We ran r²SCAN on PtAuHg₂ (I4/mmm) and found that its formation energy is 0.07 eV/atom.
We ran r2SCAN+U on Y₆V₅SiO₂₄ (I4̄m2) and found that its calculated band gap is 0.28 eV.
We ran r²SCAN on CaNb₂Ga₄ (I4/mmm) and found that its shear modulus is 64 GPa and its Young's modulus is 160 GPa.
When LaInS₂ (R3̄m) is calculated with HSE, the magnetic moment is 0.00 μB/atom.
We ran r²SCAN on bridgmanite (MgSiO₃) and found that its shear modulus is 177 GPa and its Young's modulus is 432 GPa. Experiment gives it a shear modulus of 177 GPa (Brillouin scattering). Experiment gives MgSiO3 (phase not stated) a Young's modulus of 90 GPa (ceramic).
We ran HSE on Ag₆SiO₄(SO₄) (I4₁/amd) and found that its calculated band gap is 0.91 eV.
We ran r²SCAN on Zr₃Nb₂MnGe₃ (Pmmn) and found that its shear modulus is 74 GPa and its Young's modulus is 187 GPa.
We ran r2SCAN, harmonic on Ba8Bi3AsSe2 (C2) and found that its lowest optical phonon at Γ (negative if imaginary) by r2SCAN is 34 cm⁻¹, its highest phonon at Γ without the LO shift by r2SCAN is 128 cm⁻¹, its lowest phonon among the waves that double the cell (negative if imaginary) by r2SCAN is 27 cm⁻¹, its most imaginary phonon (negative, or 0 if there is none) by r2SCAN is 0 cm⁻¹, its top of the phonon spectrum by r2SCAN is 148 cm⁻¹ and its mean phonon frequency by r2SCAN is 76 cm⁻¹.
When CuZn₁₀InS₁₂ (P31m) is calculated with r2SCANh, the volume is 19.9 Å³/atom.
We ran r²SCAN on Bi₂ThO₄S (P2/m) and found that its formation energy is -2.19 eV/atom.
When Zr₃In₂C₂Bi₂ (R3̄m) is calculated with r²SCAN, the density is 7.99 g/cm³, the energy above competing phases is 59 meV/atom, the cohesive energy is 5.21 eV/atom and the states at Fermi level is 0.37 per eV per atom.
When the (010) surface of MgCuZn (Imma) is calculated with RPBE, the adsorption energy of Cl by RPBE is -1.63 eV, the adsorption energy of OH by RPBE is -1.27 eV and the adsorption energy of Cl less that of OH by RPBE is -0.37 eV.
We ran r²SCAN on MgScHfN3 (C2/m) and found that its calculated band gap is 1.02 eV.
When Sr₂GaPbN (P2₁/m) is calculated with r2SCAN+rVV10, the energy of the cheapest swap of two unlike atoms is 1.54 eV.
We ran r²SCAN on the La₃Ge₂Si (021) surface (Cmcm) (remark: on (021), next to La and Si) and found that its barrier to splitting adsorbed N2 in r2SCAN is 0.41 eV and its energy of N2's fragments side by side in r2SCAN is -2.97 eV.
When Al on Si's site in Zn5Sn2Si3N10 (I-4) is calculated with the study of a defect (r2SCAN+rVV10, against HSE06's band edges), the defect's formation energy in mid-gap, under the growth that favours it is 0.43 eV.